First-principles data

Formula  Symmetry  Case  Theory  Remark  Result  lab value
Mo<sub>3</sub>S<sub>2</sub>Te<sub>4</sub>  P3m1, trigonal  P = 4.5 GPa  DFT-LDA  -  volume 20 Å³ per atom  -
calcium nickel nitride (CaNiN)  P4/mmm, tetragonal  +1.6% [001] uniaxial strain  DFT-LDA  -  density of states within about 0.2 eV of the Fermi level 0.532 states/eV per atom; mean Fermi velocity 4.313 10⁵ m/s  -
Mg2PbSe2Te  Cmc21  on the lattice of Mg2CdSe2Te  DFT (PBEsol)  -  mean electron effective mass 0.49 electron masses  -
AsSb<sub>3</sub>S<sub>3</sub>Te<sub>3</sub>  Pm, monoclinic  -  HSE06+D3(BJ)  -  calculated band gap 0.4 eV  -
Li5Co2S4Br  Imm2  -  PET-OMat-S (machine-learned potential)  -  bulk modulus 29 GPa  -
Ta2O5  C2/m  -2.25% biaxial strain in the (010) plane  r2SCAN meta-GGA  -  mean electron effective mass 0.70 electron masses  -
spinel cadmium gallium oxide  Fd-3m, cubic  P = 4 GPa  HSE06 hybrid DFT  -  calculated band gap 3.5 eV  CdGa2O4 (Fd-3m) at ambient pressure: band gap = 3.5 eV (powder, diffuse reflectance)
BiSr<sub>5</sub>PO<sub>2</sub>  Cm, monoclinic  using the Ba<sub>5</sub>BiPO<sub>2</sub> cell parameters  HSEsol  -  onset of strong absorption (10 per μm) 1.928 eV; reflectance at 589 nm 30.54 %; refractive index at 589 nm 3.303; extinction coefficient at 589 nm 0.709; refractive index at 193 nm 1.219; extinction coefficient at 193 nm 1.177  -
germanium-III  -  under biaxial strain of +1.5% in the (100) plane  HSE06 hybrid DFT  doubtful: the k-mesh, or the interpolation on it, may be too coarse  onset of strong absorption (10 per μm) 1.649 eV  -
ordered SnSe<sub>0.8</sub>Te<sub>0.2</sub>  I4/mmm, tetragonal  -  HSEsol  -  calculated band gap 0.0 eV  SnSe0.8Te0.2 (alloy, Pnma): optical gap = 0.6 eV (298 K, Te content approximately 20%, near solubility limit)
Bi<sub>2</sub>GeO<sub>5</sub>  Cmc2<sub>1</sub>, orthorhombic  -  mBJ  -  onset of strong absorption (10 per μm) 5.008 eV; reflectance at 589 nm 12.53 %; refractive index at 589 nm 2.096; extinction coefficient at 589 nm 0.000; refractive index at 193 nm 2.458; extinction coefficient at 193 nm 1.150  -
CdNi<sub>3</sub>  I4/mmm, tetragonal  ferromagnetic (100) planes stacked antiferromagnetically  DFT (PBEsol)  -  density 9.685 g/cm³; mean distance to the nearest neighbour 2.591 Å  -
Cu<sub>6</sub>Pt  R-3, rhombohedral  using the NiCu<sub>6</sub> cell parameters  PBEsol+SOC  -  density of states within about 0.2 eV of the Fermi level 0.303 states/eV per atom  -
CuLuO<sub>2</sub>  R-3m, rhombohedral  -  AM05  doubtful  hole mass (harmonic mean over directions) 1.049 m_e  -
AlTlPo<sub>2</sub>  I4/mcm, tetragonal  +4.5% (001) biaxial strain, out-of-plane dimension fixed  r2SCAN meta-GGA  -  calculated band gap 0.5 eV  -
Mo<sub>3</sub>Si<sub>4</sub>C<sub>7</sub>  R3m, rhombohedral  -  MS-PBEl  -  calculated band gap 0.0 eV  -